First-principles data

crystal  symmetry  system  expt.  functional  remark  result
Cs2Li2Al3Cl13  P1  -  -  r2SCAN+rVV10  -  formation energy from the elements -2.05 eV per atom
KBaTaS4  I-4  -  -  r2SCAN meta-GGA  -  average volume per atom 31.0 Å³ per atom
LiFePdF6  R3  -  -  r2SCAN meta-GGA  -  average volume per atom 12.3 Å³ per atom
LiPd2AlO6  C2/m  -  -  r2SCAN+rVV10  -  elastic shear modulus 49 GPa; modulus of elasticity 122 GPa
M-YTaO4  -  -  -  HSE06 hybrid DFT  -  magnetic moment per atom 0.00 Bohr magnetons per atom
Ba2La2Mn4O11  Pmmm  double counting: following, kelvin: 600  -  PBEsol+DMFT at 600 K  -  proportion of states on the magnetic ions at that gap's poorer edge 58 %
RuP4H4  C2/c  -  -  r2SCAN meta-GGA  -  formation energy from the elements -0.24 eV per atom
ordered ZrI0.5Br1.5  P-6m2  -  -  r2SCAN+rVV10  -  formation energy from the elements -1.37 eV per atom
K4V5O14  C2  -  -  r2SCAN+rVV10  the magnetic order is undecided  magnetic moment per atom 0.04 Bohr magnetons per atom
RaSrSn  Pnma  -  -  r2SCAN meta-GGA  -  mass per unit volume 5.50 g/cm³; energy relative to competing phases -31 meV atom⁻¹; cohesion energy 2.90 eV per atom
Co2GeSe3  P2_1  -  -  r2SCAN meta-GGA  -  formation energy from the elements -0.24 eV per atom
Yb3Ga4Al5  P4/mmm  compare: mixture  -  RPBE  -  RPBE band gap 0.00 eV
hexagonal GeSb4Te7  -  -  -  HSE06 hybrid DFT  -  theoretical smallest valence-to-conduction band separation at the same k-point 0.42 eV
Be12C3N4  R3  -  -  r2SCAN meta-GGA  -  mass per unit volume 2.57 g/cm³; cohesion energy 5.29 eV per atom
CaBe2N2  P-3m1  compare: structure  CaBe2N2 (I4/mcm): volume = 10.64 Å³/atom (diffraction)  DFT-LDA  -  volume in the local-density approximation 8.71 Å³ per atom; E_f (LDA) -1.338 eV per atom
Na2CdO2  P21/c  -  -  r2SCAN meta-GGA  -  mass per unit volume 4.30 g/cm³; cohesion energy 3.08 eV per atom
ScFeGe  P-62m  -  -  r2SCAN meta-GGA  -  mass per unit volume 5.87 g/cm³; energy relative to competing phases 23 meV atom⁻¹; cohesion energy 4.76 eV per atom; N(E_F) 0.24 per eV per atom
LiBO2  Aem2  -  -  r2SCAN meta-GGA  -  r2SCAN high-frequency relative permittivity 2.55
LuCoAl  P3m1  -  -  r2SCAN meta-GGA  -  maximum on-site magnetic moment 1.54 μB; net magnetization 0.25 T; unsigned degree of spin polarisation at E_F 27 %; FM stabilisation energy against the most favourable competing order 10 meV per magnetic atom
LiBeN  P2_1/c  -  -  r2SCAN meta-GGA  -  mass per unit volume 1.97 g/cm³; energy relative to competing phases -84 meV atom⁻¹; cohesion energy 4.39 eV per atom
K4Sc3SbS8  C2/m  -  -  HSE06 hybrid DFT  -  theoretical band gap E_g 2.35 eV
KCuHfSe3  Cmcm  -  -  DFT (PBE)  -  formation energy from the elements -1.11 eV per atom
Hg2CdO2  C2/m  gap: HSE06, wavelength: 589, thickness: 500  -  r2SCAN with independent particles and HSE06's gap, where absorption reaches 1 per μm  by direct transitions alone, 0.56 eV above the indirect gap  E(α = 1 μm⁻¹) 2.20 eV
ZnTe  F-43m  -  band gap = 2.39 eV (2 K)  an optimally tuned hybrid with spin-orbit coupling  -  theoretical band gap E_g 2.25 eV
ZrCuSiAs-type LaMnAsO  P4/nmm  transition: Néel  -  PBE+U linear response, mean field  -  T_N^MFA (linear response) 828 K
Mn3Ir3Ge2B  P-62m  species: O2  -  r2SCAN meta-GGA  -  energy release (−ΔE) on reactive uptake of O2 7.96 eV per molecule; first-step O2 uptake by mass 2.7 %
TlAu3I4  P-1  -  -  r2SCAN+rVV10  -  magnetic moment per atom 0.00 Bohr magnetons per atom
Mg2SiS4  I-42m  -  -  HSE06 hybrid DFT  -  theoretical smallest valence-to-conduction band separation at the same k-point 5.06 eV; mass per unit volume 2.06 g/cm³; energy relative to competing phases 43 meV atom⁻¹
PdSeO3  C2/m  -  PdSeO3 (P21/m): volume = 15.14 Å³/atom (193 K, diffraction)  HSE06+D3  -  average volume per atom 14.6 Å³ per atom
SrRh2BeSi  I4mm  -  -  r2SCAN meta-GGA  -  elastic shear modulus 53 GPa; modulus of elasticity 127 GPa
AcAlF6  R-3  -  -  HSE06 hybrid DFT  -  theoretical smallest valence-to-conduction band separation at the same k-point 10.25 eV
ZrTeO4  P2/c  -  -  r2SCAN meta-GGA  -  mass per unit volume 5.37 g/cm³; energy relative to competing phases 184 meV atom⁻¹; cohesion energy 5.45 eV per atom